{"compound": "rock-salt lead monoselenide", "space_group": "Fm-3m, no. 225", "experiment": "volume 28.67 Å³/atom (298 K, diffraction)", "method": "PBEsol", "volume [Å³/atom]": 28.3}
{"compound": "hexagonal platinum monosilicide (PtSi)", "space_group": "P63mc, no. 186", "experiment": "PtSi (Pnma): volume 14.79 Å³/atom (diffraction)", "method": "r2SCAN", "volume [Å³/atom]": 19.2}
{"compound": "cubic germanium(IV) oxide (GeO2)", "space_group": "Fm-3m, no. 225", "experiment": "GeO2 (hexagonal, P3121): formation enthalpy -558.35 kJ/mol (298 K)", "method": "WC", "enthalpy of formation [eV/atom]": -1.07}
{"compound": "rhombohedral ordered Si0.5Sn0.5", "space_group": "R-3m, no. 166", "method": "PBE", "volume [Å³/atom]": 27.8}
{"compound": "monoclinic IrO8RuSr4", "space_group": "C2/m, no. 12", "system": "under biaxial strain of -3% in the (010) plane", "method": "SevenNet-0 (machine-learned potential)", "E(ε) − E(0) [meV/atom]": 15.55, "mean biaxial stress (tension positive) [GPa]": -6.083}
{"compound": "monoclinic CoFe2Ni4Pd", "space_group": "C2/m, no. 12", "system": "under uniaxial strain of +1.5% in the [010] direction, other dimensions fixed", "method": "PBE", "near-Fermi-level density of states (DOS, window half-width ≈ 0.2 eV) [states/eV per atom]": 0.774, "spin polarization near the Fermi level [%]": -60.23, "highest spin magnetic moment among all atomic sites [Bohr magnetons]": 2.923, "E(ε) − E(0) [meV/atom]": 1.979, "tension-positive uniaxial stress [GPa]": 3.803}
{"compound": "rhombohedral lanthanum aluminium oxide", "space_group": "R-3c, no. 167", "experiment": "C44 121 GPa (Brillouin scattering and ultrasound)", "method": "PET-OMat-S (machine-learned potential)", "elastic stiffness c44 [GPa]": 107.7, "Poisson's ratio (Voigt–Reuss–Hill average)": 0.237, "speed of sound (longitudinal, polycrystalline) [km/s]": 7.239, "transverse wave speed cT in a polycrystalline solid [km/s]": 4.250, "Debye temperature (elastic) [K]": 628.0}
{"compound": "Sn4Ge4Te9S3", "space_group": "P1", "system": "-3% uniaxial strain along [100]", "method": "rVV10", "remark": "doubtful: the gap is so narrow that the bands may be inverted", "average electron effective mass [m_0]": 0.21}